Computed values

GGA-PBE run on rocksalt hafnium mononitride in Fm-3m, under an applied pressure of 4.5 GPa finished: V/N = 12 Å3/atom [lab value: HfN (Fm-3m) at ambient pressure: volume 11.53 Å³/atom (diffraction)]
PET-OMat-S+D3(BJ) (machine-learned potential) run on WSTe in P-6m2, +1% uniaxial strain along [1-100] finished: V/N = 21 Å3/atom
GFN1-xTB (tight binding) run on NbTi3O8 in P2/m, +2% biaxial strain in the (010) plane finished: V/N = 10 Å3/atom
GGA-PBEsol run on Ca2Ge in P63/mmc, at 8 GPa finished: V/N = 22 Å3/atom [lab value: Ca2Ge (P63mc) at ambient pressure: volume 31.39 Å³/atom (diffraction)]
GGA-PBEsol run on Co3NiSi4 in R3, under an applied pressure of 3 GPa finished: V/N = 11 Å3/atom
GGA-PBE run on YZnGaO4 in R3m, biaxial ε_∥ = +0.8%, (10-10) plane finished: V/N = 13 Å3/atom
PET-OMat-S+D3(BJ) (machine-learned potential) run on Cs2BiPO4 in C2 finished: V/N = 23 Å3/atom
GFN1-xTB (tight binding) run on Si2CGe in P3m1, -1% biaxial strain in the (0001) plane finished: V/N = 16 Å3/atom
GGA-PBE run on In2GaAsSb2 in P3m1 finished: V/N = 32 Å3/atom
MACE-MPA-0 (machine-learned potential) run on NiZn in R-3m, input structure in space group C2/m finished: V/N = 12 Å3/atom [lab value: NiZn (Pm-3m): volume 12.30 Å³/atom (diffraction)]
GGA-PBEsol run on TaInS2 in P-6m2 finished: V/N = 20 Å3/atom
SCAN run on CdAg in Pm-3m finished: V/N = 18 Å3/atom [lab value: volume 18.46 Å³/atom (diffraction)]
GGA-PBEsol run on Li3Co2CuO6 in C2/m finished: V/N = 8 Å3/atom
PBEsol+D3(BJ) run on cubic zinc telluride finished: V/N = 28 Å3/atom [lab value: volume 28.22 Å³/atom (diffraction)]
SevenNet-0 (machine-learned potential) run on SnSi5 in P3m1 finished: V/N = 22 Å3/atom
GGA-PBE run on Nb4CN3 in Pm, biaxial ε_∥ = -0.5%, (100) plane finished: V/N = 12 Å3/atom
r²SCAN run on MgBe2As2 in P-3m1 finished: V/N = 16 Å3/atom
GGA-PBEsol run on tetragonal sodium niobium oxide in P4/mbm, biaxial ε_∥ = +0.5%, (100) plane finished: V/N = 12 Å3/atom [lab value: unstrained NaNbO3 (Pbcm): volume 11.88 Å³/atom (diffraction)]
GGA-PBEsol run on Zr3CN2 in P-3m1, biaxial ε_∥ = +2%, (0001) plane finished: V/N = 12 Å3/atom
MACE-MPA-0 (machine-learned potential) run on LaCrO3 in R-3c finished: V/N = 12 Å3/atom [lab value: volume 11.79 Å³/atom (diffraction)]
r²SCAN run on B1 zirconium mononitride finished: V/N = 12 Å3/atom [lab value: volume 11.99 Å³/atom (diffraction)]
optB88-vdW run on TiReSi in P-62m, uniaxial strain ε = +1% along [0001] finished: V/N = 15 Å3/atom
DFT-LDA run on ordered Zr0.5Ti0.5N in P4/mmm finished: V/N = 11 Å3/atom
MACE-MPA-0 (machine-learned potential) run on ilmenite-type cadmium metastannate finished: V/N = 14 Å3/atom